crystal  space group  case  method  remark  result  measured
SnGe  Pmma  -  PBE+D3  without LO-TO splitting  top zone-centre optical mode 222 cm-1  -
V2CoNiSi2  R3m, #160  -  PET-OMat-S (machine-learned potential)  -  min. optical phonon freq. at Γ (imag. as negative) 152.8 cm-1  -
Sn4GeS5Se5  P3m1  -  LDA  doubtful: it includes the strain energy of another functional's geometry  ΔH_f -0.35 eV atom⁻¹  -
Sr6Ru2ZnO12  C2/m  at 9 GPa  PBE  -  maximum distance from Ru to its first-shell neighbors 2.038 angstrom; volumetric strain -6.427 %  -
Ta2WN3  P-6  -1.5% uniaxial strain along [0001]  PET-OMAD-S (machine-learned potential)  -  average volume per atom 10.9 Å^3/atom  -
rock-salt PbTe  Fm-3m  -  LDA  -  calculated energy band gap 0.63 eV  band gap 0.29 eV (powder, diffuse reflectance)
ordered Sc0.5Al0.5N  R-3m, #166  +1% biaxial strain parallel to (11-20)  PET-OMat-S (machine-learned potential)  -  min. optical phonon freq. at Γ (imag. as negative) 190.6 cm-1  -
MnFeAs  P-62m, #189  -1.5% biaxial strain parallel to (10-10)  PBE  -  maximum local spin moment 2.984 Bohr magnetons; strain energy 4.831 meV atom⁻¹; half-trace of the in-plane stress tensor (compression negative) -4.035 GPa  unstrained MnFeAs (Cu2Sb type, P4/nmm): ordered moment 3.6 μB (for Mn, M(II) site, mainly Mn)